First-principles data

Crystal, Space group, measured, Theory, Remark, Theoretical band gap Eg [eV]
AuBrCsRb, No. 216, -, r2SCAN0, -, 4.63
Ruddlesden-Popper Sr3Fe2O6, I4/mmm, -, PBEsol+DMFT, not the ground state, 2.08
AgCdNaS₂, No. 156, -, PBE0-1/3, -, 2.22
BaSe3, C2/m, "BaSe3 (P-421m): band gap = 1.6 eV (powder, optical absorption edge)", DFT-HSE06, -, 0.00